Calculated properties

Q: What does HSE06 give for Ca3V2O8 [C2/c, #15]?
A: The calculated direct gap Eg^dir is 5.16 eV.
Measurements on Ca3V2O8 (R3c) find a band gap of 3.55 eV (powder, UV-vis diffuse reflectance).

Task: estimate the DFT code (PBEsol) result for Si: silicon with 2 O and 2 P added, and 2 Si removed, in charge state +1, structure b71c42.
Answer: energy difference ΔE with respect to the starting configuration -0.14 eV

Q: What does PBEsol give for NaSrMgAg [P4/nmm, #129]?
A: The mean atomic volume is 30 Å³/atom.

Task: estimate the r²SCAN result for a (105)-oriented LaRh2Si2 surface [I4/mmm, #139].
Answer: surface energy 1.5 J m⁻²

Q: What does r²SCAN give for a (101)-oriented TiNiSi-type TiPtGe surface?
A: The surface energy is 1.8 J m⁻².

Task: estimate the a learned potential, which relaxed it where DFT didn't result for Ga2Ti2V2N3 [P-3m1].
Answer: MLFF-relaxed volume 11.29 Å³/atom, formation energy ΔEf predicted by a machine-learned interatomic potential (MLIP) for its own relaxed structure -1.144 eV/atom and MLIP E_hull (MLIP-relaxed structure) 29 meV/atom

Q: What does r²SCAN give for Cs2Li3InO4 [Ccce, #68]?
A: The ΔEf is -1.7 eV/atom.

Task: estimate the DFT code (r2SCAN) result for 10^20 cm⁻³ Ga-doped Ge after growth at 600 °C in 10^−1 bar of hydrogen followed by an anneal at 300 °C.
Answer: common logarithm of the number of holes per cubic centimeter 20.00, thermal ionisation energy of the acceptor 0.00847 eV and supersaturation expressed as a chemical potential difference -0.490 eV

Task: estimate the PBE result for a (210)-oriented CsCl-type CoBe surface (spin polarisation off).
Answer: surface energy 2.9 J m⁻²

Task: estimate the r2SCAN+rVV10 result for a (211)-oriented Hf2Ga surface [I4/mcm, #140].
Answer: surface energy 2.2 J m⁻²

Task: estimate the r2SCAN+rVV10 result for K2ZrBr2Cl4 [P4/mnc, #128].
Answer: self-trapping energy EST of a hole 0.81 eV, STH level depth 2.47 eV and activation energy for hole hopping 0.35 eV

Q: What does r²SCAN give for a neutral O vacancy defect in spinel CdGa2O4?
A: The change in total supercell magnetisation on introducing a vacancy is 0.00 μB.

Task: estimate the RPBE result for a (010)-oriented Ni6Sn2GeSi surface [Pmm2, #25].
Answer: Cl adsorption energy (RPBE) -0.91 eV, OH adsorption energy (RPBE) 0.04 eV and RPBE adsorption energy of Cl relative to that of OH -0.95 eV

Q: What does HSE06+D3 give for CdGa2Se2S2 [P2_1, #4]?
A: The calculated direct gap Eg^dir is 2.88 eV, the density is 4.82 g/cc and the signed distance to the hull of all other phases (positive above) is 5 meV/atom.

Q: What does our DFT code (PBE) give for the Al Σ5(310) STGB with N–Ni co-segregation?
A: The grain boundary energy is -0.067 J m⁻², the W_sep is 1.90 J m⁻² and the segregation energy E_seg is -0.446 eV per solute.

Q: What does r²SCAN give for zinc-blende CaS?
A: The ΔEf is -2.1 eV/atom.
Experimentally, CaS (Fm-3m) has a formation enthalpy of -480 kJ/mol (298 K).

Task: estimate the PBE result for Sc3Si2 [P4/mbm, #127].
Answer: mean atomic volume 19 Å³/atom

Task: estimate the r2SCAN+rVV10 result for CdW2S7 [C2, #5].
Answer: density 4.07 g/cc, signed distance to the hull of all other phases (positive above) 289 meV/atom and cohesive energy (E_coh) 4.38 eV/atom

Task: estimate the r²SCAN result for K3RhF6 [P2_1/c, #14].
Answer: mean atomic volume 17 Å³/atom

Q: What does PBE segregation energy in McLean's isotherm give for Al–0.11 at.% Ni alloy (200 nm grain size, Σ5(310) GBs)?
A: The solute concentration in the grain interior is 0.046 at%.

Task: estimate the PBE result for the (110) surface of Ba2BiSb2 [Immm].
Answer: surface energy 0.3 J m⁻²

Task: estimate the r2SCAN (on a learned potential's structures, which DFT didn't relax again where its forces were small, with any size correction from that potential's own relaxations) result for matlockite-type NdOCl.
Answer: Cu interstitial migration energy Em 0.98 eV

Task: estimate the r²SCAN result for CdSO4 [P6_222, #180].
Answer: mean atomic volume 14 Å³/atom
Measurements on CdSO4 (Pmn21) find a volume of 12.12 Å³/atom (diffraction).

Q: What does r2SCAN+rVV10 give for La2TeI2 [R-3m, #166]?
A: The calculated energy band gap is 0.0 eV.

Q: What does r²SCAN give for La2Rh2Ga [P4/mbm, #127]?
A: The net magnetization is 0.0 μB/atom.

Task: estimate the VASP (PBE) result for the NV⁻ defect with Ge(side) in 3C-SiC strained by (+0.8, +0.8, 0)%.
Answer: longitudinal zero-field splitting 1649 MHz, ¹³C isotropic hyperfine constant a at the C1 site 50.6 MHz and anisotropic HFCC b of ¹³C at C1 22.1 MHz

Task: estimate the r²SCAN result for AcOF [F-43m, #216].
Answer: electronic part of the relative permittivity at the r²SCAN level 3.32

Q: What does our DFT code (r2SCAN) give for Ge, doped with 10^20.2 cm⁻³ Al, grown at 600 °C (remark: in holes, at the solubility limit)?
A: The log₁₀ of the upper limit on doping in cm⁻³ is 20.62.

Q: What does our DFT code (PBEsol) give for HfO2: monoclinic HfO2 with 3 H added, in charge state +1, structure c3aab3?
A: The energy difference ΔE with respect to the starting configuration is 0.10 eV.

Q: What does r²SCAN give for NaLiBa2H6 [Fm-3m]?
A: The density is 3.71 g/cc, the signed distance to the hull of all other phases (positive above) is 13 meV/atom and the cohesive energy (E_coh) is 2.62 eV/atom.

Q: What does r²SCAN give for BN: monolayer hexagonal BN with 1 Al and 4 C added, and 1 B removed, structure bc7719?
A: The energy difference ΔE with respect to the starting configuration is -1.00 eV.

Q: What does r2SCAN+rVV10 give for Ba2PdBi [Fm-3m, #225]?
A: The mean atomic volume is 34 Å³/atom.